Simulation summary

Formula	Symmetry	Case	measured	Method	Remark	Result
LaZn2GaGe	Imm2	-	-	DFT-LDA	-	computed bandgap energy 0.00 eV
Au-Cu-Zn compound AuCu₂Zn	P4/mmm	-	-	DFT (PBEsol)	-	mean atomic volume 13.3 Å3/atom
Al₂CaGe₂O₈	P-3	-	-	SCAN+rVV10	-	effective mass of electrons 0.44 mₑ
CdTlGaSe2Te2	C2	on the lattice of CdInGaSe2Te2	-	r2SCAN50+SOC	-	computed bandgap energy 3.04 eV
iron platinum	Fddd	-	FePt (P4/mmm): volume = 13.70 Å³/atom (diffraction)	DFT (PBEsol)	-	mean atomic volume 13.5 Å3/atom
TaRu5Si4	P4/mmm	at 8 GPa	-	HSEsol	-	mean density of states in a window of roughly ±0.2 eV centred on EF 0.272 states/eV per atom
Nb-Cu compound Nb₃Cu	Cmmm	on the lattice of Nb3Pd	-	r2SCAN meta-GGA	-	mean nearest-neighbour distance 2.742 Å; Cu-site bond length averaged over the 14 nearest neighbours 2.938 Å
chalcopyrite copper gallium diselenide	-	+1% biaxial strain in the (100) plane	-	r2SCAN+D4	-	strain energy 1.170 meV/atom; average of the two in-plane principal stresses (tension taken as positive) 0.864 GPa
Mg2CoAg	P4/mmm	on the lattice of Mg2PtAg	-	DFT (PBEsol)	-	magnetization M 0.06 μ_B/atom
InPOTeSe2	P1	-	-	DFT (PBEsol)	-	computed lowest direct bandgap 1.378 eV
niobium dioxide	P4₂/mnm	on the lattice of TiO2	-	AM05	-	mean density of states in a window of roughly ±0.2 eV centred on EF 0.588 states/eV per atom
strontium beryllium arsenide Sr₂BeAs₂	Cmc2₁	-	-	PET-OMat-S (machine-learned potential)	-	bulk elastic modulus 40 GPa
beta-silicon nitride	-	-	refractive index = 2.05 (β, at 589 nm, least principal value, depends strongly on additives or impurities); Si3N4 (γ (spinel type), Fd-3m): exciton binding energy = 0.6 eV	HSE06+BSE	-	binding energy Eb of the lowest-energy direct exciton 0.429 eV; 589 nm refractive index with excitonic contributions included 2.052
copper cobalt iridium sulfide Cu₂CoIrS₄	Pm	-	-	DFT (PBEsol)	-	transverse sound velocity vt of the polycrystalline aggregate 2.244 km s⁻¹; elastic Debye temperature θD 294.8 K
As₄Ca₂CsRb₃Sr₂	Fmm2	-	-	DFT (PBEsol)	-	mean atomic volume 36.6 Å3/atom
Pt₂SSe₃	Cm	at 2 GPa	-	DFT-LDA	-	mean density of states in a window of roughly ±0.2 eV centred on EF 0.227 states/eV per atom
Ti-Zn-Al compound TiZnAl	P-6m2	-	-	SevenNet-l3i5 (machine-learned potential)	-	bulk elastic modulus 127 GPa
AsBiGe₂Te₅	Cm	-	-	DFT (PBEsol)	-	enthalpy of formation -0.04 eV/atom
BaCaHP	P6₃mc	-	-	DFT (PBEsol)	-	min. optical phonon freq. at Γ (imag. as negative) 60.58 1/cm; mean high-frequency relative permittivity 6.375; isotropically averaged refractive index n(λ → ∞) 2.525; extraordinary minus ordinary refractive index 0.073
strontium zirconate	Imma	-	SrZrO3 (Pnma): volume = 13.79 Å³/atom (diffraction)	HSE06 hybrid DFT	-	mean atomic volume 13.8 Å3/atom
yttrium palladium mercury germanide YPdHgGe₂	F222	-	-	PET-OMat-S (machine-learned potential)	-	mean atomic volume 20.2 Å3/atom
Ge₂Si₃Sn₅	R3m	at 1 GPa	-	r2SCAN meta-GGA	without LO-TO splitting	highest phonon wavenumber at q = 0 (without LO–TO splitting) 365 1/cm
lithium silver fluoride LiAg₄F₅	I4/m	-	-	r2SCAN meta-GGA	doubtful	reciprocal of the direction-averaged inverse hole effective mass 2.170 mₑ
red lead	Pbam	+4.5% uniaxial strain along [010]	unstrained Pb3O4 (P42/mbc): volume = 18.20 Å³/atom (293 K, diffraction)	PET-OMat-S (machine-learned potential)	-	mean atomic volume 18.3 Å3/atom
orthorhombic platinum silicide	-	-	-	MACE-MPA-0 (machine-learned potential)	-	min. optical phonon freq. at Γ (imag. as negative) 17.22 1/cm
Cd₄S₃Te	Cm	-1% uniaxial strain along [100]	-	PET-OMAD-S (machine-learned potential)	-	mean atomic volume 26.8 Å3/atom
zinc aluminum tin oxide ZnAl₂SnO₆	P-3m1	+2.4% biaxial strain in the (0001) plane	-	vdW-DF2	-	mean atomic volume 12.3 Å3/atom
RuPt	P4/mmm	+6.75% shear strain between [100] and [001]	-	r2SCAN meta-GGA	without LO-TO splitting	highest phonon wavenumber at q = 0 (without LO–TO splitting) 227 1/cm
Cl₄F₄K₃Rb	Amm2	-	-	WC	doubtful: it includes the strain energy of another functional's geometry	enthalpy of formation -1.98 eV/atom
tantalum vanadium carbide TaVC	Cm	-	-	PET-OMat-S (machine-learned potential)	-	mean atomic volume 12.5 Å3/atom
Mg-Hf-Zr compound MgHf₂Zr	P4mm	-	-	LAK	-	computed bandgap energy 0.00 eV
ClF₃Li₂Pd	Amm2	-	-	PET-MAD-S 1.6 (machine-learned potential)	without LO-TO splitting	highest phonon wavenumber at q = 0 (without LO–TO splitting) 508 1/cm